First-principles data

cesium nickel oxide (Cs2NiO3) (C2/m, #12) by r2SCAN → density 4.20 g/cm³, cohesive energy 3.59 eV/atom
dolerophanite (copper oxysulfate) by r²SCAN+rVV10 → density 4.25 g/cm³, energy above competing phases 22 meV/atom, cohesive energy 4.32 eV/atom [experiment: density 4.17 g/cm³ (dolerophanite, measured specific gravity)]
Al2BeSeS3 (Ima2, #46) by PBE → volume 17.4 Å³ per atom
strontium rhodium carbide (Sr3Rh3C2) (P-62m, #189), treated as non-magnetic by r2SCAN → volume 20.4 Å³ per atom
cesium manganese iodide (Cs2MnI4) (I-42m, #121) by a learned potential, on a structure that the potential relaxed and DFT didn't → volume by a learned potential, on a structure that it relaxed and DFT didn't 46.06 Å³ per atom
rubidium hydroxide (Cmc2_1, #36) by HSE06 → computed band gap 5.17 eV
RbTlW2O8 (P-3m1) by HSE06 → energy of formation -1.84 eV per atom
Pb2WO5 (C2/m) by r2SCAN → density 7.98 g/cm³, energy above competing phases 4 meV/atom, cohesive energy 5.35 eV/atom
erbium vanadium boride (Er3V2B10) (P6/mmm, #191) by PBE → volume 9.9 Å³ per atom
CrVO4 (Pnc2) by r2SCAN → volume 9.7 Å³ per atom [experiment: CrVO4 (Cmcm): volume 11.38 Å³/atom (diffraction)]
LaMnNi4 intermetallic (F-43m, #216) by r2SCAN → net moment 0.96 μB per atom
Ti3Pt4As4 (P-43m) by r2SCAN → volume 18.9 Å³ per atom
HfTaIr intermetallic (P4/nmm, #129) by PBE → computed band gap 0.00 eV
Cs2Mn3FeSb4 (Cmme) by r2SCAN → largest atomic moment 4.10 μB, magnetisation 0.00 T, size of the spin polarisation at Fermi level 0.0 %, lead of parallel spins over the best other order -153 meV per magnetic atom
BaSrSnO4 (P4/nmm) by r2SCAN → energy of formation -2.62 eV per atom
manganese tungstate (Cmcm, #63), double counting: following, kelvin: 600 by PBEsol+DMFT at 600 K, paramagnetic → gap of the paramagnet by DMFT 3.5 eV, paramagnet's largest lasting local moment along one axis by DMFT 4.8 μB, largest instantaneous local moment along one axis by DMFT 4.84 μB